Calculated properties

1. Mn2P (space group P63/mmc): optB88-vdW theoretical E_gap 0.0 eV [observed: Mn2P (P-62m): band gap 0 eV (a metal, no gap)]
2. InGa5P6 (space group Pmm2), +0.75% shear strain between [100] and [010]: HSE06@PBE theoretical E_gap 2.1 eV
3. BaMgAgGa (space group #160), under uniaxial strain of +1.2% in the [0001] direction: r2SCAN theoretical E_gap 0.0 eV
4. Si (space group I4/mmm): HSE06 theoretical E_gap 0.0 eV [observed: Si (adamantine, Fd-3m): band gap 1.12 eV (300 K)]
5. Ir7Pd2 (space group #189): r2SCAN theoretical E_gap 0.0 eV
6. Ca3Au2Zn2Sb4 (space group #164), +1.2% isotropic strain within the (0001) plane: optB88-vdW theoretical E_gap 0.0 eV
7. Po3P2 (space group #166): N12 theoretical E_gap 0.0 eV
8. Sc2IrCoGa4 (space group Amm2), -2% biaxial strain in the (001) plane: SCAN+rVV10 theoretical E_gap 0.0 eV
9. Nb2C (space group #164): r2SCAN theoretical E_gap 0.0 eV [observed: NbC0.5 (alloy, orthorhombic): band gap 0 eV (a metal, no gap)]
10. Mn2Fe3AlS8 (space group #166): PBEsol theoretical E_gap 0.0 eV
11. SrPdCu4 (space group P-6m2): AM05 theoretical E_gap 0.0 eV
12. AgVS2 (space group R3m), on the lattice of NaVS2: SCAN (remark: doubtful: the gap is so narrow that the bands may be crossed or inverted) theoretical E_gap 0.1 eV
13. Pt2Co5Cu (space group #65): PBEsol+DMFT theoretical E_gap 0.0 eV
14. ordered CdS0.25Se0.5Te0.25 (space group #25), at 2 gigapascals: HSE06@PBE theoretical E_gap 1.1 eV
15. W2SO5 (space group #99), +2.4% shear, axes [001] and [110]: HSE12 theoretical E_gap 2.0 eV
16. InAl3PAs3 (space group Pmm2), -2.4% uniaxial strain along [001]: DD-RSH-CAM theoretical E_gap 2.0 eV
17. Ag2PdF3Br (space group #38): B1WC theoretical E_gap 1.8 eV
18. RbCdInI4Br2 (space group #5), +1.5% (001) biaxial strain, out-of-plane dimension fixed: HSE06 theoretical E_gap 2.9 eV
19. C8H6N2O2S4 (space group #2): r2SCAN+rVV10 theoretical E_gap 1.3 eV
20. zinc-blende BeSe (space group F-43m), -1% biaxial strain in the (111) plane: DD-PBE0 theoretical E_gap 3.5 eV [observed: unstrained BeSe (F-43m): band gap 4.2 eV]
21. VCu7 (space group Fm-3m): HSE06 theoretical E_gap 0.0 eV
22. CaReF6 (space group R-3): HSE06 theoretical E_gap 4.1 eV
23. C6H6BFO2 (space group P21/c), +2% biaxial strain in the (010) plane: HSE06+D3 theoretical E_gap 4.9 eV
24. IrCo5Ag2 (space group Amm2), -1% uniaxial strain along [001]: HSE06 theoretical E_gap 0.0 eV
25. VCrB4 (space group #51): HSE12s theoretical E_gap 0.0 eV
26. Cd5Sn2S7 (space group #12), at 2 gigapascals: HSE06 theoretical E_gap 0.4 eV
27. Pd3Ni5 (space group P4/mmm): AM05 theoretical E_gap 0.0 eV
28. PtNiSi2 (space group Pm): LAK theoretical E_gap 0.0 eV
29. Au2CuAlTe4 (space group #39), at 1.5 gigapascals: LAK theoretical E_gap 0.0 eV
30. Li3TaO4 (space group Pmn21): DD-r2SCANH theoretical E_gap 8.6 eV [observed: Li3TaO4 (alloy, Fm-3m): band gap 4.65 eV]
31. HfZr4C4N (space group #139): HSE06 theoretical E_gap 0.0 eV
32. V7Co (space group #200), cell parameters taken from Ta7Co: mBEEF theoretical E_gap 0.0 eV